With PBEsol, we obtain for TlAg₂I₃ (space group Cmcm) a mean electron effective mass of 0.23 electron masses. With PBEsol, we obtain for Mg₆S₄TeSe (space group P3) (-3.6% (0001) biaxial strain) an energy relative to the unstrained cell of 16.86 meV/atom and a mean in-plane stress, positive in tension of -3.149 GPa. With PBEsol, we obtain for Mg2SnGeO6 (space group R3) an elastic constant C33 of 251.3 GPa, an elastic constant C44 of 77.19 GPa, a Poisson's ratio (Hill average) of 0.270, a longitudinal speed of sound in a polycrystal of 7.255 km/s, a transverse speed of sound in a polycrystal of 4.072 km/s and an elastic Debye temperature of 615.6 K. Calculations on Ag₅AuSn₂ (space group Amm2) with revTPSS yield a volume of 18.2 Å³ per atom. Calculations on SbB7N8 (space group Cm) with PBE+D3(BJ) yield a volume of 11.4 Å³ per atom. Calculations on BaSrZr₂O₆ (space group P4/mmm) (-4.5% (001) biaxial strain) with LDA yield an energy relative to the unstrained cell of 82.61 meV/atom and a mean in-plane stress, positive in tension of -23.06 GPa. With PET-OMat-S (machine-learned potential), we obtain for Mn4CoNi5 (space group P4/mmm) (remark: doubtful: it relaxed to a cell whose proportions differ from the given one's by over 8%) a volume of 11.9 Å³ per atom. With SCAN, we obtain for SnSe₂ (space group Fd3̄m) a volume of 27.0 Å³ per atom. As measured, SnSe2 (P-3m1) has a volume of 25.74 Å³/atom (diffraction). Calculations on HfTiSe₄ (space group Pc) with PBE yield a volume of 22.0 Å³ per atom. With LDA, we obtain for Al₂InGaO₆ (space group R3) (remark: doubtful) a hole mass (harmonic mean over directions) of 1.706 m_e. Calculations on K₂Na₃Br₅ (space group I4/mmm) with r²SCAN (remark: without LO-TO splitting) yield a highest zone-center phonon frequency of 197 cm⁻¹. Calculations on KHgCl₃ (space group Pm3̄m) with TPSS yield a density of states within about 0.2 eV of the Fermi level of 0.060 states/eV per atom. With PBE, we obtain for RhCo (space group P6̄m2) (+1.2% (101̄0) biaxial strain) a net magnetic moment of 1.25 μB per atom. Calculations on CoAgAl₂ (space group P4/mmm) (FM) with WC yield a density of states within about 0.4 eV of the Fermi level of 0.369 states/eV per atom, a spin polarisation near the Fermi level of 2.21 % and a largest spin moment on one atom of 0.527 μB. Calculations on MnCo3 (space group P4/mmm) with MEAM (force field) yield a shear modulus (Hill average) of 45.71 GPa, a Young's modulus (Hill average) of 126.8 GPa, an elastic constant C11 of 198.1 GPa, an elastic constant C12 of 186.6 GPa, an elastic constant C13 of 177.4 GPa and an elastic constant C33 of 208.2 GPa. Calculations on Sn2SiGe7C10 (space group C2) with HSE06 yield a calculated band gap of 2.20 eV. Calculations on CdO (space group P4₂/mnm) with BLYP yield a calculated band gap of 0.00 eV. Experimentally, CdO (Fm-3m) has an optical gap of 2.5 eV (direct). With WC, we obtain for CaHfLi₂Sn₄ (space group P4/mmm) (remark: doubtful) a density of states within about 0.2 eV of the Fermi level of 0.389 states/eV per atom. Calculations on MnZnTe2 (space group P-6m2) with LDA (remark: doubtful: it includes the strain energy of another functional's geometry) yield a formation energy of 0.17 eV per atom. With PBE, we obtain for ScPb₂NbO₆ (space group Amm2) (-3% (100) biaxial strain) a lattice constant a of 8.283 Å, a lattice constant b of 5.713 Å, a lattice constant c of 5.843 Å, a density of 7.787 g/cm³, a mean distance to the nearest neighbour of 2.044 Å and a shortest distance from Sc to its first shell of neighbours of 1.998 Å. With PBEsol, we obtain for WTi₃Si₂Ge₂ (space group Pm) (-3.6% (001) biaxial strain, out-of-plane dimension fixed) (remark: doubtful: the average over energy may be far from the value at the Fermi level itself, and can even change the other way) a density of states within about 0.2 eV of the Fermi level of 0.459 states/eV per atom. Calculations on RuCo₃Si₈ (space group C2/m) with PBEsol yield a density of states within about 0.4 eV of the Fermi level of 0.405 states/eV per atom. With MACE-MPA-0 (machine-learned potential), we obtain for 4H-Ge (relaxed from P63/mmc) a volume of 23.5 Å³ per atom. Experimentally, Ge (Fd-3m) has a volume of 22.64 Å³/atom (298 K, diffraction). Calculations on Zr₂Ir (space group I4/mcm) (+1% (001) biaxial strain) with PET-MAD-S 1.6 (machine-learned potential) yield an energy relative to the unstrained cell of 3.745 meV/atom and a mean in-plane stress, positive in tension of 2.900 GPa. Calculations on GaAlAs₂ (space group Cm) (uniaxial strain ε = +0.75% along [100]) with CHGNet 0.3.0 (machine-learned potential) yield a volume of 23.7 Å³ per atom. Calculations on ScInAlN₃ (space group P3m1) (+1% (0001) biaxial strain) with PBEsol yield an energy relative to the unstrained cell of 3.070 meV/atom and a mean in-plane stress, positive in tension of 4.746 GPa. Calculations on LiAgP₂S₆ (space group C2) (-1.5% (010) biaxial strain) with PBE yield a mean electron effective mass of 1.62 electron masses. Calculations on Mn₆SnGeC₂ (space group P4/mmm) with PBE yield a net magnetic moment of 0.63 μB per atom. In experiments on MnSn0.166667Ge0.166667C0.333333 (alloy, Pm-3m), the saturation moment per atom is 0.144 μB (1.8 K, isothermal magnetization M(H)). Calculations on SnSi₇ (space group P3m1) (-1% (0001) biaxial strain) with rev-vdW-DF2 yield a density of states within about 0.2 eV of the Fermi level of 0.099 states/eV per atom. Calculations on Mg6Zn2AlN (space group P4/mmm) with PET-OMat-S (machine-learned potential) yield a bulk modulus of 36 GPa. With PBEsol, we obtain for Mg₄ZrN₄ (space group P4̄3m) a calculated smallest direct gap of 2.725 eV. With PBE, we obtain for Sr₂Ag₂SiGe (space group Pmm2) (remark: doubtful: it includes the strain energy of another functional's geometry) a formation energy of -0.37 eV per atom.